Simulation summary

[RPBE] ordered Ba0.5Sr0.5Hf0.5Zr0.5O3 in No. 216 (remark: doubtful: the cell and its end members may not have kept one structure): energy of mixing ΔE_mix (reference states: BaSrHf2O6 and BaSrZr2O6, both in space group Fm-3m) = -0.124 meV/atom
[DFT-PBEsol] B2 AuMg, neutral magnesium antisite on the gold site, 32-atom cell: near-Fermi-level density of states (DOS, window half-width ≈ 0.4 eV) = 0.287 states/eV per atom
[DFT-r2SCAN] ordered Ta0.5Nb0.5Ru(110) surface in No. 123, 6.5 Å film (remark: doubtful: it includes the strain energy of another functional's geometry): surface formation energy = 2.57 J/m^2
[AM05] La3YN4 in No. 221 (remark: doubtful: the cell and its end members may not have kept one structure): energy of mixing ΔE_mix (reference states: LaN and YN, both in space group Fm-3m) = 58.95 meV/atom
[DFT-PBE] BeZnO2 in I-42d, neutral O vacancy, 32-atom cell, from the pure elements: defect formation energy = 4.54 eV
[DFT-HSE06] ordered MgSi0.5Ge0.5N2 in No. 7: theoretical band gap = 4.64 eV
[DFT (LDA)] CoPtGeSi in P21, (001) surface, 11.0 Å film: near-Fermi-level density of states (DOS, window half-width ≈ 0.2 eV) = 0.431 states/eV per atom
[DFT-PBE] HfZrSiN4 in No. 24: harmonic mean of the directional hole effective masses = 1.034 m_0
[DFT-PBE] In in Fm-3m: lattice constant a = 4.790 angstrom
[PBE0@PBE] GaBAl2As2Sb2(010) surface in No. 8, 10.0 Å film: ionization energy = 5.73 eV
[vdW-DF-C09] ordered Hf0.5Zr0.5O2 in No. 115, neutral zirconium-site vacancy, 48-atom cell: net spin magnetisation per cell = 4 μ_B, largest atomic spin magnetic moment = 0.665 μ_B
[PET-OMat-S (machine-learned potential)] ZrPtSi2 in Pmc21, (010) surface, 20.8 Å film: surface formation energy = 2.11 J/m^2
[DFT-r2SCAN] Au3CuSn4 in P2/m, Ga substituting for Au (site 1 of 3), 8.33% Ga (remark: doubtful: the k-mesh, or the interpolation on it, may be too coarse): near-Fermi-level density of states (DOS, window half-width ≈ 0.4 eV) = 0.340 states/eV per atom
[DFT-PBE] CsKBr2 in R-3m, (11-20) surface, 7.4 Å film: average nearest-neighbor distance = 3.380 angstrom, slab thickness d between the centres of the outermost atoms = 5.176 angstrom, min. internuclear distance = 3.294 angstrom
[DFT-PBE] rhombohedral aluminium carbide: lattice constant a = 3.360 angstrom, unit cell dimension c = 25.16 angstrom; vs experiment: a = 3.329, c = 24.933 Å (D7_1)
[DFT-PBEsol] orthorhombic nickel monogermanide(010) surface, 3.4 Å film: workfunction = 4.86 eV
[DFT-PBEsol] W2Mo2Ge3Si5 in Pm: lattice constant a = 4.592 angstrom, length of lattice vector b = 4.584 angstrom, unit cell dimension c = 7.944 angstrom
[DFT-PBE] stannic oxide(0001) surface in No. 152, 8.3 Å film: theoretical minimum vertical band gap = 1.667 eV; vs experiment: bulk SnO2 (P42/mnm): band gap = 3.6 eV (bulk)
[PET-OMAD-S (machine-learned potential)] CuPt-ordered Ga0.5Al0.5As: V/N = 22.8 A^3/atom
[DFT (LDA)] diamond-cubic Ge in Fd-3m: V/N = 21.9 A^3/atom; vs experiment: volume = 22.64 Å³/atom (298 K, diffraction)
[MACE-MPA-0 (machine-learned potential)] ScTaGe4(110) surface in No. 22, 6.7 Å film: surface formation energy = 1.29 J/m^2
[revPBE+D3(BJ)] SrAl2Si2 in No. 164: near-Fermi-level density of states (DOS, window half-width ≈ 0.4 eV) = 0.139 states/eV per atom
[PET-MAD-S 1.6 (machine-learned potential)] Cd3SSe2(11-20) surface in No. 164, 3.9 Å film: surface formation energy = 0.43 J/m^2
[DFT-PBEsol] InAl2As3 in P3m1, (11-20) surface, 6.2 Å film: E_vac − E_CBM = 4.92 eV
[DFT-r2SCAN] CsCl-type HfCo(110) surface, 13.2 Å film (remark: not the ground state; doubtful: it includes the strain energy of another functional's geometry): surface formation energy = 2.22 J/m^2
[DFT (LDA)] Z phase (NbCrN), (100) surface plane, 4.5 Å film (remark: doubtful): workfunction = 4.35 eV
[DFT-PBE] ordered Ge1.5Si1.5N4 in No. 166: lattice constant a = 5.696 angstrom, unit cell dimension c = 13.95 angstrom
[DFT-PBE] SnGe in R-3m, (11-20) surface, 6.6 Å film, hydrogen-capped: distance between the slab's top and bottom atomic planes, not counting H = 4.595 angstrom, shortest distance between non-H atoms = 2.505 angstrom
[HSE03] YbMg2Sb2 in P-3m1, (0001) surface, 14.8 Å film (remark: 4f levels left out): E_vac − E_CBM = 2.56 eV
[DFT-PBEsol] NbSiC2(11-20) surface in No. 160, 9.6 Å film: workfunction = 4.00 eV
[DFT-PBEsol] C15 cerium dialuminide, neutral cerium-site vacancy, 24-atom cell, Ce-rich: defect formation energy = 2.16 eV
[HSEsol] BiCuSeO(100) surface in No. 129, 7.9 Å film: theoretical band gap = 1.18 eV; vs experiment: bulk BiCuSeO (ZrSiCuAs type, P4/nmm): band gap = 0.8 eV (indirect)